orthorhombic HfRuGe (space group Pnma, orthorhombic), -1% (100) biaxial strain / SOGGA / electronic DOS in a window of about ±0.4 eV centered on the Fermi energy: 0.456 states/eV per atom
BaNa2GeSSe3 (space group P1) / HSE06 / total energy with respect to the Cm-ordered phase: -0.007 meV atom⁻¹
hexagonal Sc3TiC2 (space group P63/mmc, hexagonal), under 6 GPa / LAK / magnetic moment: 0.52 μB per atom
monoclinic Ta2SnO6 (space group C2/m, monoclinic), -0.8% (001) biaxial strain / r²SCAN+rVV10 / calculated Eg^dir: 2.896 eV
monoclinic Sn2Si4GeC (space group Pm, monoclinic), under 1.5 GPa / PBEsol / calculated VBM–CBM gap: 0.00 eV
tetragonal MgSn3O4 (space group P4mm, tetragonal), under 0.5 GPa / revTPSS / electron effective mass m*: 0.42 mₑ
metallic rhodium (Rh), [111] axis strained uniaxially by +1.2% / PET-MAD-S 1.6 (machine-learned potential) / atomic volume: 13.8 A^3/atom; vs experimental value: unstrained Rh (Fm-3m): volume = 13.75 Å³/atom (diffraction)
hexagonal ZrVSi (space group P-62m, hexagonal) / r2SCAN / formation energy from the elements: -0.72 eV atom⁻¹
trigonal Sb2SSe2 (space group P-3m1, trigonal), keeping the In2SSe2 lattice / HSE12 / calculated VBM–CBM gap: 0.25 eV; vs experimental value: Sb2SSe2 (alloy, Pnma): band gap = 1.25 eV (nanostructure, optical absorption)
monoclinic TlH2N (space group P21/m, monoclinic) / r²SCAN-L / mh* (harmonic average over directions): 0.869 mₑ
tetragonal Rb4HfS4 (space group I-42m, tetragonal), under 4 GPa / DSH / calculated Eg^dir: 5.364 eV
hexagonal Co4RuNi (space group P-6m2, hexagonal) / r²SCAN+rVV10 / electronic DOS in a window of about ±0.2 eV centered on the Fermi energy: 0.771 states/eV per atom / near-EF spin polarization: -39.04 % / maximum spin magnetic moment on a single atom: 1.936 Bohr magnetons / orbital magnetic moment of the most magnetic element: 0.076 Bohr magnetons
triclinic C20H16Br2 (space group P-1, triclinic), +1.5% (001) biaxial strain, out-of-plane dimension fixed / HISS / calculated VBM–CBM gap: 4.57 eV
tetragonal UCoGa5 (space group P4/mmm, tetragonal) / HISS / atomic volume: 16.8 A^3/atom; vs experimental value: volume = 17.24 Å³/atom (diffraction)
LiNaBi2Se4 (space group P2/m) / PET-OMat-S (machine-learned potential) / formation energy from the elements: -0.71 eV atom⁻¹
tetragonal ScAsS4 (space group I-4, tetragonal) / PBEsol (remark: doubtful) / one-third of the trace of the high-frequency dielectric tensor: 7.923 / orientationally averaged refractive index in the long-wavelength limit: 2.815